First-principles data

We ran HSE06 hybrid DFT on tetragonal Zr2AuGe2(100) surface in P4/mbm (13.6 Å film) and found that its calculated band gap is 0.00 eV.
When monoclinic Ba2ZnAsBi in P21/m is calculated with N12 (remark: doubtful: the gap is so narrow that the bands may be crossed or inverted), the calculated band gap is 0.13 eV.
When orthorhombic CrRu3(001) surface in Pmmn (13.8 Å film) is calculated with optB88-vdW, the calculated band gap is 0.00 eV.
We ran r2SCAN meta-GGA on orthorhombic ordered NbW0.5Mo1.5(010) surface in Cmmm (20.2 Å film) and found that its calculated band gap is 0.00 eV.
We ran HSE06 hybrid DFT on ZrTiO4 in I41md and found that its calculated band gap is 3.97 eV. Experiment gives ZrTiO4 (alloy, Pbcn) a band gap of 3.65 eV (diffuse reflectance at room temperature).
When monoclinic Ba2GeO2Te2(010) surface in P21/m (15.9 Å film) is calculated with HSE06 hybrid DFT, the calculated band gap is 1.76 eV.
We ran WC on orthorhombic NiCu3Ru5 in Imm2 and found that its calculated band gap is 0.00 eV.
We ran HISS on tetragonal FeAlGe(001) surface in P4/nmm (21.9 Å film) and found that its calculated band gap is 0.00 eV.